PET-OMat-S (machine-learned potential) predicts that hexagonal InGaO3 (P63/mmc) (at 3 GPa) has a volume of 11.8 A^3/atom. Experiment gives InGaO3 (P63/mmc) at ambient pressure a volume of 11.42 Å³/atom (diffraction).

PET-MAD-S 1.6 (machine-learned potential) predicts that Cd4Mg3SeTe6 (R3m) has a formation enthalpy of -0.82 eV atom⁻¹.

PET-MAD-S 1.6+D3(BJ) (machine-learned potential) predicts that SnSiC2 (P3m1) has a GH of 120.0 GPa, a modulus of elasticity (Hill average) of 293.4 GPa, an elastic tensor component C11 of 346.5 GPa, an elastic tensor component C12 of 104.3 GPa, an elastic tensor component C13 of 63.55 GPa and an elastic tensor component C33 of 433.1 GPa.

PBE+U predicts that ordered EuCo2Si1.5Ge0.5 (No. 99) has a formation enthalpy of -0.54 eV atom⁻¹.

TPSS gives cadmium monosulfide (CdS) (No. 152) (remark: doubtful: it includes the strain energy of another functional's geometry) an energy relative to zinc blende of 76.17 meV per atom.

r2SCAN predicts that C6Mo3VW2 (No. 156) has a DOS within ~0.4 eV of EF of 0.306 states/eV per atom.

r2SCAN predicts that ordered PbHf0.5Ti0.5O3 (No. 123) has a formation enthalpy of -2.68 eV atom⁻¹.

MACE-MPA-0+D3(BJ) (machine-learned potential) predicts that germanium(IV) oxide (GeO2) (No. 141) has a formation enthalpy of -1.81 eV atom⁻¹. Experiment gives GeO2 (phase not stated) a formation enthalpy of -558 kJ/mol (298 K).

rev-vdW-DF2 gives ordered WS0.25Se1.75 (No. 156) (biaxially strained by +2.4% in the (0001) plane) a cell length a of 3.364 angstrom, a cell parameter along the c axis of 25.75 angstrom, a mass per unit volume of 8.690 g/cm³, an average nearest-neighbor distance of 2.541 angstrom, a shortest Se–neighbor distance in the first coordination shell of 2.558 angstrom and a maximum first-shell bond length around selenium of 2.566 angstrom.

r2SCAN gives SnGe (P3m1) (on the lattice of InSn) a calculated Eg of 0.00 eV.

PBE gives ordered Sc0.5In0.5N (No. 123) an average electron effective mass of 0.09 m0.

r2SCAN gives Lu4InNbO10 (Cc) an average electron effective mass of 0.51 m0.